Volume, by material and method

### SmBiW2O9 (Pnma)
| source | value | notes |
|---|---|---|
| expt. | 14.09 Å³/atom | 293 K, diffraction |
| DFT-LDA | 13.58 Å³/atom | calculated |
| r2SCAN meta-GGA | 14.17 Å³/atom | calculated |
| DFT (PBEsol) | 14.01 Å³/atom | calculated |
| DFT (PBE) | 14.62 Å³/atom | calculated |
| revPBE | 15.05 Å³/atom | calculated |
| AM05 | 14.15 Å³/atom | calculated |
| PBE0 | 14.19 Å³/atom | calculated |
| rVV10 | 14.6 Å³/atom | calculated |

### Ba4MnGa2S6F4 (Cmce)
| source | value | notes |
|---|---|---|
| expt. | 21.83 Å³/atom | 293 K, diffraction |
| r2SCAN meta-GGA | 21.83 Å³/atom | calculated |

### NaCrSi2O6 pyroxene
| source | value | notes |
|---|---|---|
| expt. | 10.47 Å³/atom | diffraction |
| expt. | 10.50 Å³/atom | 297 K, diffraction |
| expt. | 10.46 Å³/atom | diffraction |
| HSE06 hybrid DFT | 10.54 Å³/atom | calculated |
| optB88-vdW | 10.64 Å³/atom | calculated |
| RPBE | 11.2 Å³/atom | calculated |
| r2SCAN meta-GGA | 10.5 Å³/atom | calculated |
| PBE0 | 10.53 Å³/atom | calculated |
| DFT (PBEsol) | 10.48 Å³/atom | calculated |
| LAK | 10.59 Å³/atom | calculated |
| r2SCAN+U | 10.51 Å³/atom | calculated |

### Ba2CaCuFe2F14 (C2/c)
| source | value | notes |
|---|---|---|
| expt. | 13.65 Å³/atom | diffraction |
| r2SCAN+U | 13.69 Å³/atom | calculated |

### C6H8BrN (Pnma)
| source | value | notes |
|---|---|---|
| expt. | 10.96 Å³/atom | 173 K, diffraction |
| r2SCAN+rVV10 | 10.24 Å³/atom | calculated |

### C14H14B2CuN2O8S4 (P-1)
| source | value | notes |
|---|---|---|
| expt. | 11.39 Å³/atom | 298 K, diffraction |
| r2SCAN+rVV10 | 10.69 Å³/atom | calculated |

### LiGa(SeO3)2 (I-42d)
| source | value | notes |
|---|---|---|
| expt. | 13.65 Å³/atom | 173 K, diffraction |
| r2SCAN meta-GGA | 13.78 Å³/atom | calculated |

### RbAuO2 (Cmcm)
| source | value | notes |
|---|---|---|
| expt. | 20.89 Å³/atom | diffraction |
| WC | 21.81 Å³/atom | calculated |
| HSE06 hybrid DFT | 22.11 Å³/atom | calculated |
| SevenNet-l3i5 (machine-learned potential) | 22.85 Å³/atom | calculated |
| r2SCANh | 21.48 Å³/atom | calculated |
| DFT (PBEsol) | 21.54 Å³/atom | calculated |
| DFT (PBE) | 23.1 Å³/atom | calculated |
| MACE-MPA-0 (machine-learned potential) | 23.25 Å³/atom | calculated |
| r2SCAN meta-GGA | 21.65 Å³/atom | calculated |